| Compound | Symmetry | Case | Functional | Remark | Result | experiment |
|---|---|---|---|---|---|---|
| ordered Ge0.125Si0.875 | No. 215 | -0.75% biaxial strain in the (001) plane | GW (G0W0 from PBE) | - | calculated band gap 0.79 eV | - |
| hexagonal boron nitride | - | - | LDA | - | volume 8.8 Å³/atom | volume = 9.04 Å³/atom (diffraction) |
| trilithium arsenide | No. 225 | - | SevenNet-0 (machine-learned potential) | - | shear modulus (Hill average) 19.97 GPa; Young's modulus (Hill average) 52.28 GPa; elastic constant C11 54.60 GPa; elastic constant C12 41.01 GPa; elastic constant C44 39.55 GPa | - |
| diantimony tritelluride | No. 62 | - | PBE+D3(BJ) | - | lattice constant a 12.49 Å; lattice constant b 4.217 Å; lattice constant c 12.02 Å; density 6.573 g/cm³; mean distance to the nearest neighbour 2.911 Å; shortest distance from Te to its first shell of neighbours 2.855 Å | Sb2Te3 (R-3m): density = 6.29 g/cm³ (solid at its melting point) |
| Ag2Na2Cl3Br | No. 25 | - | MACE-MPA-0 (machine-learned potential) | - | formation energy -1.17 eV/atom | - |
| lithium metatitanate | No. 71 | - | PBE0 | - | calculated smallest direct gap 4.613 eV | - |
| CoMo | R-3m | - | PBEsol | not the ground state | magnetic moment 0.17 μB/atom | - |
| Al6Te3Se2S | - | nanosheet | PBE+D3(BJ) | - | electron effective mass 0.36 m_e | - |
| Nb3Sn | Pm-3m | - | rSCAN | - | density of states within about 0.2 eV of the Fermi level 0.952 states/eV per atom | - |
| CdZn2Te3 | No. 156 | +2% uniaxial strain along [1-100], other dimensions held | bond-order (force field) | - | energy relative to the unstrained cell 2.346 meV/atom; uniaxial stress, positive in tension 1.145 GPa | - |
| HfAl | No. 123 | - | PET-MAD-S 1.6 (machine-learned potential) | - | shear modulus (Hill average) 62.15 GPa; Young's modulus (Hill average) 157.7 GPa; elastic constant C11 190.5 GPa; elastic constant C12 64.77 GPa; elastic constant C13 86.28 GPa; elastic constant C33 165.7 GPa | - |
| Li4Co3OF8 | No. 8 | +1% biaxial strain in the (100) plane | r²SCAN | - | largest spin moment on one atom 2.624 μB; energy relative to the unstrained cell 1.075 meV/atom; mean in-plane stress, positive in tension 1.832 GPa | - |